Calculated properties

- LiIr₃ (P6₃/mmc): r2SCAN meta-GGA (remark: the magnetic order is undecided) maximum on-site magnetic moment 0.38 μ_B, Js 0.26 T, spin polarization ratio at the Fermi energy (absolute value) 31 %, energetic preference for ferromagnetism over the lowest-lying alternative ordering 4 meV per magnetic atom
- PrCo₂B₂ (I4/mmm): PBEsol+DMFT at 600 K with a fixed double counting, paramagnetic (remark: 4f levels left out; 4f moments left out) band gap of the paramagnetic state from DMFT 0.0 eV, mass enhancement m*/m from DFT+DMFT 1.15, DMFT Sommerfeld coefficient Cel/T per formula unit 5.7 mJ/(mol K²), largest single-axis instantaneous local moment from dynamical mean-field theory 1.41 μ_B, maximum persistent local magnetic moment along one axis in the paramagnetic state (DMFT) 0.01 μ_B
- Na₃InZrSiO₄(PO₄)₂ (Cc): HSE06 hybrid DFT calculated lowest direct bandgap 5.79 eV
- K₂BaSb₂O₇ (I4/mmm): r2SCAN meta-GGA bulk modulus K 97 GPa
- ZnBeSi₂N₄ (112) (I4̄): r2SCAN meta-GGA (remark: may be polar) γ_surf 3.01 J m-2
- FeSbO₂F₂ (C2/c): r2SCAN+U cell volume per atom 13.3 Å3/atom [expt.: volume = 13.15 Å³/atom (293 K, diffraction)]
- YMn₂B₆ (Immm): r2SCAN meta-GGA ρ_calc 5.34 g/cc, energy relative to competing phases 5 meV atom⁻¹, cohesive energy 5.87 eV per atom, DOS(EF) 0.19 per eV per atom
- Dy₃Co₃Cu (Cmcm): r2SCAN meta-GGA cell volume per atom 18.3 Å3/atom